Cd₄S₃Se (space group C2/m)
functional: HSE06
calculated direct band gap: 0.839 eV

Na₄GaI₅ (space group C2/m), (110) surface plane, film thickness 8.6 Å
functional: HISS
calculated direct band gap: 4.094 eV

Ruddlesden–Popper NaLaTiO₄, (100) surface plane, film thickness 7.5 Å
functional: HSE12s
calculated direct band gap: 4.895 eV

Ca₂NCl (space group P6₃/mmc), (112̄0) surface plane, film thickness 7.2 Å
functional: r2SCAN
calculated direct band gap: 1.660 eV

LiCN (space group Pnma)
functional: HSE06
calculated direct band gap: 7.483 eV

HfSeHBr (space group R3m), two-dimensional crystal, 3-layer-thick film
functional: HISS+SOC
calculated direct band gap: 0.480 eV

Ag₂HgI₄ (space group I4̄2m), (101) surface plane, film thickness 17.0 Å
functional: HSE06
calculated direct band gap: 2.561 eV
experiment: Ag2HgI4 (I-4): band gap = 2.45 eV (nanostructure, diffuse reflectance)

Mg₂Zn₃Se₂Te₃ (space group R3m), (112̄0) surface plane, film thickness 4.3 Å
functional: HISS+SOC
calculated direct band gap: 3.208 eV